Calculated properties

* Ag2AsOF5 [Imm2], -2% biaxial strain in the (001) plane: DFT-HSE06 calculated band gap 3.31 eV
* intermetallic Ta₂Ag₃ [I4/mmm, no. 139], on the lattice of Ta2Cu3: OFR2 calculated band gap 0.00 eV
* CdTiO3 [Pnma]: DFT (LDA) calculated band gap 2.14 eV; vs measured: band gap = 2.8 eV (powder, diffuse reflectance)
* Zn₂NF [Fd3̄m, no. 227]: DFT-HSE06 calculated band gap 0.75 eV; vs measured: Zn2NF (phase not stated): band gap = 2.8 eV
* C₂H₈ClN₅O [P1̄, no. 2], -4.5% uniaxial strain along [001], other dimensions held: TASK calculated band gap 5.29 eV
* aluminum zirconium carbide (Al₄Zr₂C₅) [R3̄m, no. 166], +1.5% uniaxial strain along [1-100]: DFT-r2SCAN calculated band gap 0.00 eV
* sodium cadmium fluoride (NaCdF₃) [R3c, no. 161], -2% uniaxial strain along [11-20]: DFT-PBEsol calculated band gap 3.37 eV
* Li₂Ba₂AsBi [Amm2, no. 38]: DD-r²SCANH calculated band gap 1.37 eV
* vanadium manganese germanide (VMn₂Ge) [P4/mmm, no. 123]: LDA+SOC calculated band gap 0.00 eV
* MnAu5Al [P4/mmm]: TM calculated band gap 0.00 eV
* ZnCdMnNbO₆ [P1, no. 1], spins alternating (100) planes: DFT-PBEsol calculated band gap 0.91 eV
* rubidium lanthanum bismuth sulfide (Rb₂LaBiS₄) [P2/m, no. 10], at 1 GPa: sX-LDA calculated band gap 2.32 eV
* TiSSe [I2₁2₁2₁, no. 24], +2% uniaxial strain along [010]: WC calculated band gap 0.95 eV
* lanthanum chromium selenide (LaCr₄Se₈) [R3̄m, no. 166], spins ferromagnetic: HSEsol calculated band gap 0.00 eV
* tungsten hafnium oxide (WHf₂O₆) [C2, no. 5]: DFT-HSE06 calculated band gap 1.97 eV
* Li2InBS4 [Ama2]: SCAN+rVV10 calculated band gap 1.82 eV
* intermetallic Nb₂Al₃ [Cmcm, no. 63]: PBEsol+DMFT calculated band gap 0.00 eV
* CdO [P63mc]: DFT-HSE06 calculated band gap 1.04 eV; vs measured: CdO (Fm-3m): optical gap = 2.3 eV (direct)
* Zn3Hg5Se4Te4 [P3m1], Cm order with 50% unlike pairs: DFT-HSE06 calculated band gap 0.34 eV
* ordered Ga₀.₁₂₅Al₀.₈₇₅P₀.₂₅As₀.₇₅ [Pm, no. 6]: GW (G0W0 from r²SCAN) calculated band gap 2.22 eV
* ordered In₀.₅Ga₂.₅BP₄ [R3m, no. 160], -0.8% uniaxial strain along [0001]: DFT-HSE06 calculated band gap 0.80 eV
* hexagonal La₂O₃, -2% uniaxial strain along [11-20]: PBE0@PBE calculated band gap 6.40 eV; vs measured: unstrained La2O3 (hexagonal, P-3m1): band gap = 5.8 eV
* strontium zirconium lead oxide (Sr₂ZrPbO₆) [Pmna, no. 53]: TPSSh calculated band gap 1.99 eV
* B20 CrSi: DFT-HSE06 calculated band gap 0.00 eV; vs measured: band gap = 0 eV (metallic, no gap)
* beryllium manganese telluride (BeMn₃Te₄) [P4̄m2, no. 115]: B1WC calculated band gap 2.43 eV
* layered LiNbO₂, -3% uniaxial strain along [1-100]: DFT-HSE06 calculated band gap 2.24 eV
* Lu₃CuGeS₇ [P6₃, no. 173], at 7.5 GPa: DFT-r2SCAN calculated band gap 2.07 eV
* NaPrRuH6 [P4/nmm]: DFT-HSE06 calculated band gap 3.56 eV
* intermetallic EuCa₆ [R3̄, no. 148], +2.4% biaxial strain in the (0001) plane: DFT-HSE06 calculated band gap 0.00 eV
* ordered Cd₀.₅Zn₀.₅Te [P3m1, no. 156]: DFT-PBEsol calculated band gap 0.72 eV
* titanium niobium sulfide (TiNb₃S₈) [P3̄m1, no. 164], -1% biaxial strain in the (0001) plane: GFN1-xTB (tight binding) (remark: doubtful: the cell isn't fully relaxed) calculated band gap 0.00 eV
* C₂H₆Zn [P2₁/c, no. 14]: HSE06+D3(BJ) calculated band gap 5.51 eV